First-principles data

Formula & Space group & System & Method & Remark & Result & experimental value \\
\hline
Bi3 Ho3 O14 V2 & #166 & - & PBE+U & - & a-axis length 7.361 Å; cell length c 18.99 Å & - \\
antiperovskite Ti3AlN & - & at 3 GPa & DFT-PBEsol & without LO-TO splitting & highest Γ-point phonon frequency 669 cm⁻¹ & - \\
Pb3STe2 & I4/mmm & - & DFT-PBE & - & direction-averaged hole mass m_h (harmonic mean) 0.160 m_0 & - \\
BP (boron monophosphide) & #216 & on the lattice of BAs & PBE0@PBE & - & calculated minimum direct band gap 4.757 eV & BP (F-43m): smallest direct gap = 4.25 eV (film, photo- and electroreflectance) \\